{"formula": "LaYO3", "sg": "R-3, rhombohedral", "case": "site: La1", "xc": "an estimate of Ce³⁺'s light (PBEsol ΔSCF and a learned potential's force constants)", "estimated Ce³⁺ Stokes shift [eV]": 0.44, "estimated FWHM of each of the two Ce³⁺ emission bands at 300 K [meV]": 286}
{"formula": "Al4Mo2O9", "sg": "P-3c1, trigonal", "xc": "r2SCAN", "maximum local moment m_max [μB]": 0.95, "saturation magnetic polarisation J_s [T]": 0.00, "energy gain of the FM state over the most stable alternative spin configuration [meV per magnetic atom]": -66}
{"formula": "Zr3In", "sg": "Pm-3n, cubic", "case": "(1 1 0) facet", "xc": "r2SCAN", "surface energy γ [J/m2]": 1.83}
{"formula": "Ti9Cd2Tl2Al2C5", "sg": "R3m, rhombohedral", "case": "(0001) facet", "xc": "r2SCAN", "remark": "on the first side of (0001), next to Cd", "dissociative adsorption barrier of gas-phase H2 (r2SCAN) [eV]": 1.2, "final-state energy for H2 dissociation onto adjacent sites (r2SCAN) [eV]": 0.28, "DFT-r2SCAN transition-state energy for bond cleavage in H2 [eV]": 1.20}
{"formula": "KBa7Sb3Te3", "sg": "R3", "case": "(3-2-12) surface", "xc": "r2SCAN+rVV10", "remark": "may be polar", "surface energy γ [J/m2]": 0.61}
{"formula": "Si39P2Se40S39", "sg": "P1", "xc": "vdW-DF3-opt2", "ΔH_f [eV per atom]": -0.49}
{"formula": "ordered CaSe0.5S0.5", "sg": "R3m, rhombohedral", "xc": "r2SCAN+rVV10", "crystal density [g cm⁻³]": 3.26, "energy relative to the most stable decomposition products [meV/atom]": 30, "cohesive energy [eV per atom]": 4.93}
{"formula": "Rb6Al3H4F11", "sg": "Pmmm, orthorhombic", "xc": "r2SCAN", "magnetic moment [μ_B/atom]": 0.00}
{"formula": "MnCu2P2", "sg": "P-3m1", "case": "(01-11) surface", "xc": "r2SCAN", "WF [eV]": 4.80}
{"formula": "(NS2)(AsF6)", "sg": "C2/m, monoclinic", "xc": "HSE06", "calculated E_g^dir [eV]": 3.34}
{"formula": "PdSe", "sg": "R-3m", "xc": "r2SCAN", "B_0 [GPa]": 56}
{"formula": "ZnBe3Se4", "sg": "Pm, monoclinic", "xc": "a search for surface states (r2SCAN+rVV10)", "remark": "may differ on a face or cut of like energy", "calculated total extent of surface states into the band gap [eV]": 0.37, "calculated extension of filled surface states into the gap from the valence band edge [eV]": 0.22, "calculated extent of unoccupied surface states into the band gap [eV]": 0.14}